1. rhombohedral lutetium orthoaluminate (space group R3c, No. 161): DFT-r2SCAN electronic dielectric constant 3.86, frequency of the softest optical mode at the Brillouin-zone center 105 1/cm, ω_max(Γ) with LO–TO splitting 777 1/cm
2. rhombohedral In1 Se2 Y1 (space group R-3m, No. 166): DFT-r2SCAN electronic dielectric constant 8.28, frequency of the softest optical mode at the Brillouin-zone center 42 1/cm, ω_max(Γ) with LO–TO splitting 227 1/cm
3. tetragonal Lu1 O4 Pa1 (space group I41/amd, No. 141): DFT-r2SCAN electronic dielectric constant 5.09, frequency of the softest optical mode at the Brillouin-zone center 111 1/cm, ω_max(Γ) with LO–TO splitting 674 1/cm
4. Ba2SrTeO6 (space group C2/m): DFT-r2SCAN electronic dielectric constant 3.63, frequency of the softest optical mode at the Brillouin-zone center 45 1/cm, ω_max(Γ) with LO–TO splitting 727 1/cm
5. Sr2LuTaO6 (space group C2/m): DFT-r2SCAN electronic dielectric constant 4.12, frequency of the softest optical mode at the Brillouin-zone center 75 1/cm, ω_max(Γ) with LO–TO splitting 822 1/cm
6. tetragonal lutetium orthotantalate (space group I41/a, No. 88): DFT-r2SCAN electronic dielectric constant 4.37, frequency of the softest optical mode at the Brillouin-zone center 81 1/cm, ω_max(Γ) with LO–TO splitting 816 1/cm [experiment: LuTaO4 (M'-type fergusonite, P2/a, P2/c): electronic permittivity = 4.18 (ceramic, 300 K, infrared reflectivity fit)]
7. tetragonal O16 Pb1 Si4 Zr3 (space group P-4m2, No. 115): DFT-r2SCAN electronic dielectric constant 4.07
8. CdHfO3 (space group R-3): DFT-r2SCAN electronic dielectric constant 4.29, frequency of the softest optical mode at the Brillouin-zone center 106 1/cm, ω_max(Γ) with LO–TO splitting 668 1/cm
9. Na2PtC2 (space group P-3m1): DFT-r2SCAN electronic dielectric constant 9.45
10. BiSbBr4Cl2 (space group C2): DFT-r2SCAN electronic dielectric constant 4.43